First-principles data

compound & symmetry & system & theory & result & measured \\
\hline
Al$_{12}$NbZr$_{3}$ & P4mm & $\mathrm{Sn_{Al}}$ defect (site 2 of 8), 1 in 24 & HSE06 hybrid DFT & DOS within ~0.4 eV of E$_{F}$ 0.264 states/eV per atom & - \\
ordered Ga$_{0.5}$Al$_{1.5}$NP(010) surface & Cm & 8.6 Å film & MS-PBEl & ionisation energy 5.0 eV & - \\
TaTe$_{2}$ & P$\bar{6}$m2 & ultrathin sheet, 2 layers & r2SCAN meta-GGA & computed band gap 0.0 eV & bulk TaTe2 (C2/m): band gap = 0 eV (metallic, no gap) \\
NpOS & P4/nmm & As substituting for S, 1 in 8 & PET-OMat-S (machine-learned potential) & energy of substitution 2.1 eV & - \\